DFT results

compound & symmetry & system & measured & theory & remark & result \\
\hline
Au1 Cd2 Cu1 Si2 & F222, No. 22 & - & - & DFT (PBEsol) & - & average volume per atom 17.1 A^3/atom \\
Al1 B2 In1 N4 & P3m1, No. 156 & - & - & MACE-MPA-0 (machine-learned potential) & - & Voigt–Reuss–Hill shear modulus 69.32 GPa; E_VRH 187.6 GPa; single-crystal elastic constant C11 310.4 GPa; single-crystal elastic constant C12 151.8 GPa; single-crystal elastic constant C13 130.8 GPa; single-crystal elastic constant C33 495.0 GPa \\
Mo5 N6 Ta1 & C2/m, No. 12 & P = 6 GPa & - & DFT (PBEsol) & - & average volume per atom 9.8 A^3/atom \\
Cd1 Mg1 Te5 Zn3 & R3m, No. 160 & - & - & DFT (PBEsol) & - & m_e* 0.09 m₀ \\
ordered Cd₀.₈₇₅Mg₀.₁₂₅Se & P3m1, No. 156 & - & - & LAK & - & calculated minimum direct band gap 1.562 eV \\
Al1 Cu1 & P-1, No. 2 & - & Al1 Cu1 (C2/m): volume 14.03 Å³/atom (diffraction) & DFT (PBEsol) & - & average volume per atom 13.8 A^3/atom \\
C1 N1 Zr2 & P4/mmm, No. 123 & - & - & WC & doubtful: it includes the strain energy of another functional's geometry & relative energy E_rel (reference: R-3m ordering) -3.169 meV atom⁻¹ \\
TiCo & P-6m2 & - & - & r²SCAN+rVV10 & - & average volume per atom 13.2 A^3/atom \\